Simulation summary

Formula, Space group, Case, measured, Method, Remark, Result
Al2SeS, Pmn21, "+1.6% uniaxial strain along [100], other dimensions held", -, DFT (LDA), doubtful: it relaxed to a cell whose proportions differ from the given one's by over 8%, calculated band gap 1.7 eV
AgLaF4, P-6m2, -, -, DFT (PBEsol), -, calculated band gap 2.4 eV
CdZn3O4, P4/mmm, -, -, MACE-MPA-0 (machine-learned potential), -, mean atomic volume 11 Å³/atom
Ba3ZrSn2O9, P4/mmm, -, -, hybrid DFT (HSE06), -, calculated band gap 3.2 eV
HfTi3N4, P-6m2, -, -, DFT (PBEsol), -, ρ 7.974 g cm⁻³; nearest-neighbor distance averaged over all atoms 2.135 Å; lattice parameter along the a axis 2.972 Å; c-axis length 10.30 Å; avg. NN distance at the Ti site (6 neighbors) 2.128 Å
GeSi3O8, C2, under biaxial strain of +1.2% in the (001) plane, -, DFT (PBEsol), -, calculated smallest direct gap 4.739 eV
HfTiB2, R-3m, -, -, PET-OMAD-S (machine-learned potential), -, lowest ω_opt(Γ) (< 0 if imaginary) 219.5 1/cm
fluorite MgF2, -, -, MgF2 (P42/mnm): volume = 10.73 Å³/atom (diffraction), BLYP, -, mean atomic volume 11 Å³/atom
Au5Pd, R32, -, -, DFT (LDA), -, ρ 18.38 g cm⁻³; nearest-neighbor distance averaged over all atoms 2.822 Å; lattice parameter along the a axis 4.895 Å; c-axis length 14.25 Å; avg. NN distance at the Pd site (12 neighbors) 2.852 Å
BaGe, Cmcm, uniaxial strain ∥ [100]: -1%, -, DFT (PBE), -, longest Ge–neighbour distance in the first coordination sphere 2.685 Å; average transverse strain 0.315 %
Bi2O2Se, I4/mmm, -, "formation enthalpy = -438 kJ/mol (give or take 0.035, at 298 K, from decomposition pressures)", SevenNet-0 (machine-learned potential), -, ΔHf -1.0 eV/atom
InGaPBi, P3m1, -, -, RPBE, doubtful, "near-Fermi-level density of states (DOS, window half-width ≈ 0.2 eV) 0.278 states/eV per atom"
cubic BaCl2, Fm-3m, +1% uniaxial strain along [001], unstrained BaCl2 (Fm-3m): volume = 32.95 Å³/atom (diffraction), PBE+D3(BJ), -, mean atomic volume 33 Å³/atom
zinc-blende GaBi, -, uniaxial strain ∥ [001]: -1.6%, -, DFT (r2SCAN), "doubtful: the k-mesh, or the interpolation on it, may be too coarse", "near-Fermi-level density of states (DOS, window half-width ≈ 0.2 eV) 0.065 states/eV per atom"
CdAg, Pm-3m, -, -, PBE+D3, -, "near-Fermi-level density of states (DOS, window half-width ≈ 0.2 eV) 0.254 states/eV per atom; average vF 15.62 10⁵ m/s"
ZnIn2S4, I-4, -, -, DFT (PBEsol), -, ΔHf -0.7 eV/atom